Calculated properties

Within PET-OMat-S (machine-learned potential), a Zr dopant on a Hf site in Hf-Os compound HfOs (R-3m) (under +2% of biaxial strain in the (111) plane, 1 in 16) is found to have a substitutional energy of 0.28 eV. Within GGA-PBEsol, Nb2AsP(010) (Imm2) (6.9 Å film) is found to have a work function of 4.67 eV. A 2D slab of gallium monotelluride (R3m) (3 layers) was studied in DFT-LDA, where its calculated energy band gap equals 0.54 eV. Experiment gives GaTe (C2/m) a band gap of 1.67 eV (nanostructure, 4 layers, room-temperature photoluminescence peak). Within GGA-PBE, TaSiC2 (P63mc) is found to have a D(E) averaged from about 0.4 eV below to about 0.4 eV above E_F of 0.276 states/eV per atom. Within r2SCAN+rVV10, a sheet of Hf2SSe2Te (Pm) (1 layer) is found to have an E_vac − E_VBM of 5.25 eV. CdP2SnS6 (R-3) was studied in rev-vdW-DF2, where its formation energy from the elements equals -0.46 eV atom⁻¹. Within GGA-PBE, a 2D slab of Ga2TeSe is found to have a formation energy from the elements of -0.47 eV atom⁻¹. The (110) face of beryllium zinc selenide BeZnSe2 (I-42d) (9.7 Å film) was studied in PBEsol+D3(BJ) (remark: doubtful: it includes the strain energy of another functional's geometry), where its E_surf equals 0.88 J/m2. GeSiCSn(11-20) (P3m1) (7.4 Å film) was studied in r2SCAN meta-GGA, where its E_vac − E_VBM equals 4.73 eV. Within GGA-PBE, a neutral missing Ga atom (next to 2 As and 2 P) in InGa3P2As2 (Pmm2) (under +1% of biaxial strain in the (001) plane ({001} on the underlying tetragonal axes), 32-atom cell, from the pure elements) (remark: doubtful: it includes the strain energy of another functional's geometry) is found to have an E_form of 3.40 eV. Within r2SCAN+rVV10, TaNbN2 (Amm2) (remark: doubtful: it includes the strain energy of another functional's geometry) is found to have a formation energy from the elements of -1.39 eV atom⁻¹. Si2CGe (P3m1) was studied in GGA-PBEsol, where its D(E) averaged from about 0.4 eV below to about 0.4 eV above E_F equals 0.216 states/eV per atom. In2Ga2As2SbP (Pm) was studied in GGA-PBEsol (remark: doubtful), where its Debye temperature Θ_D from the average sound velocity equals 272.6 K. Within MACE-MPA-0 (machine-learned potential), a neutral missing In atom (4-fold site) in a sheet of indium gallium selenide In2GaSe4 (28-atom cell, from the pure elements) is found to have an E_form of 0.49 eV. B1 zirconium(IV) carbide(001) (7.0 Å film) was studied in DFT-LDA (remark: doubtful: it includes the strain energy of another functional's geometry), where its E_surf equals 2.04 J/m2. As measured, ZrC (Fm-3m) has a mean surface energy of 0.9 J/m². Within RPBE, a 2D slab of ScSbSeSTe (remark: doubtful) is found to have an electron affinity (EA) of 4.58 eV. An As dopant on a Te site in a sheet of molybdenum(IV) telluride (12.5% As) was studied in HSE06 hybrid DFT (remark: doubtful), where its electron affinity (EA) equals 4.96 eV. Within GGA-PBE, the (010) face of gallium aluminum phosphide Ga2AlP3 (Imm2) (11.7 Å film) is found to have an electron affinity (EA) of 4.32 eV. A Sr dopant on a Ca site in calcium boride (Pm-3m) (1 in 4) was studied in r2SCAN meta-GGA, where its calculated HOMO-LUMO energy gap ΔE_HL equals 0.000 eV. Within GGA-PBEsol, a neutral Y vacancy in fergusonite YNbO4 (C2/c) (24-atom cell, from the pure elements) is found to have an E_form of 14.89 eV. Within DFT-LDA, N substituting for O (site 1 of 3) in HfSi3O8 (C2/m) (6.25% N) is found to have a net spin magnetic moment per cell of 1 Bohr magnetons and a maximum atom-resolved spin moment of 0.552 Bohr magnetons. Al2PSb (R3m) was studied in MACE-MPA-0 (machine-learned potential), where its formation energy from the elements equals -0.32 eV atom⁻¹. the gadolinium lutetium oxide GdLuO3 (P3m1) was studied in MACE-MPA-0 (machine-learned potential), where its formation energy from the elements equals -3.66 eV atom⁻¹. Mg5SSe3Te (Imm2) was studied in TPSS, where its calculated lowest direct bandgap equals 2.156 eV.